Computed values

* Sn2PbSi5 (space group P-42m, tetragonal), in the Sn2GeSi5 lattice: HSE06 theoretical band gap 0.5 eV
* Hf2PtS5Se, two-dimensional (2D) nanosheet, uniaxially strained in-plane by +2%, normal to a shortest lattice vector: BLYP theoretical band gap 1.1 eV
* Bi3SbTe6, two-dimensional (2D) nanosheet: rSCAN ionization energy 5.5 eV
* WSSe (space group P-3m1, trigonal), -1% uniaxial strain parallel to [11-20]: PBE+D3(BJ) theoretical band gap 0.7 eV; vs experimental value: WSSe (P3m1): optical gap 1.89 eV (film, 1 layer, 4 K, reflectance contrast and photoluminescence)
* CuInCl4 (space group P2/m, monoclinic), at p = 4 GPa: PET-OMAD-S+D3(BJ) (machine-learned potential) volume 19 Å³ per atom
* Co2FeAl (space group P4/mmm, tetragonal): r²SCAN magnetic moment 1.3 μB per atom; vs experimental value: Co2FeAl (Heusler, Fm-3m): saturation moment per atom 1.24 μB
* Al2SeS (space group P-6m2, hexagonal), biaxial ε∥ = -0.75%, (0001) plane: PBE+D3(BJ) (remark: without LO-TO splitting) highest zone-center phonon 488 cm⁻¹
* In2Sn5 (space group C2/m, monoclinic), +2% uniaxial strain parallel to [100]: PBE volume 28 Å³ per atom